First-principles data

- Ba3Ca2FO12P3 [P63/m, hexagonal]: r²SCAN hole mass (in the ab plane) 45 m_e, hole mass (along c) 3.0 m_e
- CuInTe2 [Pmn21]: r²SCAN+rVV10 bulk over shear modulus 2.48, longitudinal sound speed 3.57 km/s, transverse sound speed 1.83 km/s, mean sound speed 2.05 km/s, Debye temperature 196 K, minimum lattice thermal conductivity 0.42 W/(m K); vs experimental value: CuInTe2 (I-42d): longitudinal speed of sound = 3.52 km/s (at room temperature, by ultrasonic pulse-echo, on a polycrystal), transverse speed of sound = 1.85 km/s (at room temperature, by ultrasonic pulse-echo, on a polycrystal), mean speed of sound = 2.072 km/s (polycrystal, 295 K, Debye average of ultrasonic pulse-echo speeds), Debye temperature = 195.1 K (low-temperature limit)
- MoS2Se2W [P-6m2, hexagonal]: r²SCAN+rVV10 elastic constant (C11) 220 GPa, elastic constant (C12) 51.8 GPa, elastic constant (C13) 10.7 GPa, elastic constant (C33) 48.5 GPa, elastic constant (C44) 15.6 GPa
- Ca6OPd2 [P21/c, monoclinic]: r²SCAN states at the Fermi level per eV per atom of its element (Ca 3d) 0.30, states at the Fermi level per eV per atom of its element (Pd 4d) 0.051, states at the Fermi level per eV per atom of its element (O 2p) 0.042
- IrMg4Pd3 [P4/mmm, tetragonal]: r²SCAN calculated band gap 0.00 eV
- barium disilicate [Pnma, orthorhombic]: r²SCAN shifted to the HSE06 gap refractive index at long wavelengths 1.60, electronic permittivity 2.54, refractive index at 589 nm 1.61, birefringence at long wavelengths 0.020, birefringence at 589 nm 0.021, Abbe number 67; vs experimental value: refractive index = 1.617 (sanbornite (β, orthorhombic), at 589 nm, single value for biaxial crystal)
- Ca6HN6V2 [R-3, rhombohedral]: r²SCAN mean Bader basin volume (Ca) 12.8 Å³, mean Bader basin volume (V) 10.8 Å³, mean Bader basin volume (N) 17.9 Å³, mean Bader basin volume (H) 14.9 Å³
- CaMgP [I4/mmm, tetragonal]: r²SCAN interband onset 0.33 eV, sunlight absorbed by an opaque piece 64 %, daylight through a 10 nm film 36 %, width of hyperbolic range 0.00 eV, mean interband ε2 from 800 to 2500 nm 3.0